Compound  Space group  Case  Theory  Result  experiment
hexagonal cesium magnesium chloride  P6_3/mmc  -4.5% biaxial strain in the (0001) plane  HSE06  computed min. direct gap 6.728 eV  unstrained CsMgCl3 (P63/mmc): band gap 8.5 eV
Cs4PdNiAs4  C2/m  -  PBEsol  unit-cell edge length a 14.73 Å; b 7.018 Å; lattice constant c 6.169 Å; crystal density 5.189 g/cc; average nearest-neighbor distance ⟨dNN⟩ 2.812 Å; lattice parameter β (conventional cell) 91.33 °  -
Sr2Br3I  P-6m2  +0.75% biaxial strain in the (10-10) plane  LDA  computed min. direct gap 2.853 eV  -
Si2GeSn  P-6m2  -1.2% biaxial strain in the (0001) plane  PET-MAD-S 1.6 (machine-learned potential)  mean atomic volume 23.8 Å^3/atom  -